Computed values

[r2SCAN] As2 Mn1 Zn2 in #164: bulk modulus K = 73 GPa
[r2SCAN] tantalum monoarsenide in #194: bulk modulus K = 184 GPa
[r2SCAN] B3 Ni1 Ti2 in #63: bulk modulus K = 238 GPa
[PBEsol] NbCr2C2 in P-3m1: bulk modulus K = 305 GPa
[r²SCAN+U] Hf1 Ni2 O6 Pb1 in #146: bulk modulus K = 172 GPa
[PBEsol] Fe2AlB2 in Cmmm: bulk modulus K = 216 GPa; vs experimental value: bulk modulus = 162.4 GPa (298 K, mechanical resonance)
[r2SCAN] Hf3 Mg1 N5 Na1 in #8: bulk modulus K = 192 GPa
[r2SCAN] La4GdO7 in Cm: bulk modulus K = 116 GPa
[r²SCAN+U] Mg4VO5 in I4/m: bulk modulus K = 171 GPa
[r2SCAN] Ga2 Ge2 Te1 in #141: bulk modulus K = 55 GPa
[PBEsol] MnP-type vanadium monoarsenide in #62: bulk modulus K = 157 GPa
[r²SCAN+U] Fe2 Mg6 Ni3 O12 in #12: bulk modulus K = 169 GPa
[r2SCAN] Al2 O5 Zr1 in #63: bulk modulus K = 170 GPa
[r²SCAN+rVV10] Bi4 Fe2 O9 in #1: bulk modulus K = 65 GPa
[r²SCAN+U] CsVF3 in P63/mmc: bulk modulus K = 60 GPa
[r2SCAN] C3 N1 Zr4 in #166: bulk modulus K = 237 GPa
[r²SCAN+D4] Cd1 Ge1 Li2 in #225: bulk modulus K = 47 GPa
[r2SCAN] C3 Co3 Ge1 La4 in #223: bulk modulus K = 100 GPa
[r2SCAN] Y5ThCo3C6 in Imm2: bulk modulus K = 117 GPa
[r2SCAN] Mn1 O1 V3 in #123: bulk modulus K = 121 GPa
[r2SCAN] Ba1 Cl2 F7 in #1: bulk modulus K = 26 GPa
[r2SCAN] Co3 Pd9 Sc1 Ti3 in #164: bulk modulus K = 179 GPa
[r2SCAN] LiTiO2 in Cm: bulk modulus K = 134 GPa
[r2SCAN] sellaite (magnesium difluoride): bulk modulus K = 105 GPa; vs experimental value: bulk modulus = 101.6 GPa (rutile, isothermal, ultrasonic)